{"formula": "cubic GaMn₃", "sg": "Fm3̄m, #225", "case": "uniaxial [110] strain of +3%", "experimental value": "unstrained GaMn3 (tetragonal DO22, I4/mmm): band gap 0 eV (a metal, no gap)", "xc": "DFT (PBE)", "theoretical band gap [eV]": 0.00}
{"formula": "Ba₂O₆SnZr", "sg": "P4/mmm, #123", "case": "(001) in-plane biaxial strain of -1.2%", "experimental value": "unstrained BaZr0.5Sn0.5O3 (alloy, Pm-3m): band gap 4.2 eV (UV-vis diffuse reflectance at room temperature)", "xc": "DFT-LDA", "theoretical band gap [eV]": 2.27}